{"formula": "KH (potassium hydride)", "sg": "Fm-3m", "case": "(001) surface, 22.4 Å slab", "xc": "optB88-vdW", "theoretical band gap [eV]": 3.51}
{"formula": "CoNiSi4 (cobalt nickel silicide)", "sg": "P4/mmm", "case": "Al_Si, doped at 1 in 16, biaxially strained by -1% in the (001) plane", "xc": "optB88-vdW", "density of electronic states g(E) within roughly 0.4 eV on either side of the Fermi level [states/eV per atom]": 0.215}
{"formula": "ordered Sc0.5Al0.5N", "sg": "P3m1", "case": "Sc_Al⁰, pure-element reservoirs, 36-atom supercell", "xc": "PET-OMat-S (machine-learned potential)", "E_f [eV]": -0.97}
{"formula": "alpha-cristobalite SiO2", "case": "(100) surface, 7.6 Å slab", "xc": "DFT (LDA)", "electron affinity [eV]": 2.97, "measured": "SiO2 (amorphous): electron affinity 0.9 eV (300 K, approximate)"}
{"formula": "zinc-blende HgTe", "case": "(110) surface, 6.9 Å slab", "xc": "DFT-HSE06", "theoretical Eg (direct) [eV]": 1.373, "measured": "bulk HgTe (F-43m): band gap 0 eV (a semimetal, at an unstated temperature)"}
{"formula": "Li6CdBr8 (lithium cadmium bromide)", "sg": "Fm-3m", "xc": "r2SCAN+D3(BJ)", "remark": "doubtful: it includes the strain energy of another functional's geometry", "enthalpy of formation [eV/atom]": -1.76}
{"formula": "ordered PbS0.5Se0.5", "sg": "R-3m", "xc": "HSE06@PBE", "theoretical Eg (direct) [eV]": 0.577, "measured": "PbS0.5Se0.5 (alloy, Fm-3m): band gap 0.33 eV (300 K)"}
{"formula": "In3AlGaP5", "sg": "Cm", "case": "(010) surface, 6.0 Å film", "xc": "AM05", "electron affinity [eV]": 4.66}
{"formula": "WS2 (tungsten sulfide)", "sg": "P63/mmc", "xc": "PBE+D3(BJ)", "enthalpy of formation [eV/atom]": -0.96, "measured": "formation enthalpy -259.4 kJ/mol (hexagonal, 298 K)"}
{"formula": "Hf2CO", "sg": "R-3m", "xc": "DFT-PBE", "density of electronic states g(E) within roughly 0.4 eV on either side of the Fermi level [states/eV per atom]": 0.267}
{"formula": "2H-GaP", "case": "(11-20) surface, 5.8 Å slab", "xc": "revPBE", "surface energy per unit area [J/m2]": 0.60, "measured": "GaP (F-43m): surface energy 2 J/m² (single crystal, (111) face, indentation bend fracture)"}
{"formula": "TiTaCo6 intermetallic", "sg": "P4/mmm", "xc": "DFT (LDA)", "density of electronic states g(E) within roughly 0.4 eV on either side of the Fermi level [states/eV per atom]": 1.177}
{"formula": "Ru", "case": "(10-10) film, about 7 Å thick, with Ni for the outermost Ru", "xc": "DFT-PBE", "workfunction [eV]": 4.92}
{"formula": "Mg3PbO4 (magnesium lead oxide)", "sg": "I4mm", "xc": "SevenNet-l3i5+D3(BJ) (machine-learned potential)", "enthalpy of formation [eV/atom]": -1.96}
{"formula": "beta-Si3N4", "case": "(0001) surface, 4.4 Å slab", "xc": "AM05", "remark": "doubtful: it includes the strain energy of another functional's geometry", "surface energy per unit area [J/m2]": 3.05, "measured": "Si3N4 (phase not stated): mean surface energy 1.8 J/m² (clean powder surface)"}
{"formula": "ThRu2Ge2 (thorium ruthenium germanide)", "sg": "I4/mmm", "case": "Ru_Th⁰, pure-element reservoirs, 25-atom supercell", "xc": "DFT-r2SCAN", "E_f [eV]": 5.11}
{"formula": "TaMoSSe3", "sg": "P3m1", "case": "V_Ta⁰, pure-element reservoirs, 24-atom supercell", "xc": "PBE+D3(BJ)", "E_f [eV]": 3.77}
{"formula": "BaTiO3 (barium titanium oxide)", "sg": "Amm2", "case": "Fe_Ti, sublattice concentration 1/6", "xc": "DFT-PBE", "length of lattice vector a [Å]": 3.979, "cell length b [Å]": 5.827, "c-axis lattice parameter [Å]": 5.827, "⟨d⟩ from the doped site to its 4 NNs [Å]": 1.913, "change in average atomic volume [%]": -0.369}
{"formula": "bcc W", "xc": "DFT-PBE", "volume [Å3/atom]": 16.1, "measured": "volume 15.85 Å³/atom (diffraction)"}
{"formula": "Nd2CuO4 (neodymium copper oxide)", "sg": "I4/mmm", "case": "(100) surface, 5.8 Å slab", "xc": "DFT-PBEsol", "workfunction [eV]": 3.33}
{"formula": "B1 InN", "xc": "PET-MAD-S 1.6 (machine-learned potential)", "enthalpy of formation [eV/atom]": 0.04, "measured": "InN (P63mc): formation enthalpy -4.8 kcal/mol (298 K)"}
{"formula": "CoV2Se4 (cobalt vanadium selenide)", "sg": "C2/m", "case": "(010) surface, 8.3 Å slab", "xc": "DFT (LDA)", "theoretical band gap [eV]": 0.00}
{"formula": "WMoGe2Si2", "sg": "P4mm", "case": "(110) surface, 9.3 Å slab", "xc": "DFT-PBE", "workfunction [eV]": 4.30}
{"formula": "ZnSnO3 (zinc tin oxide)", "sg": "C2/m", "xc": "DFT-r2SCAN", "theoretical Eg (direct) [eV]": 1.552, "measured": "ZnSnO3 (R-3): optical gap 3.7 eV (at an unstated temperature, by optical absorption)"}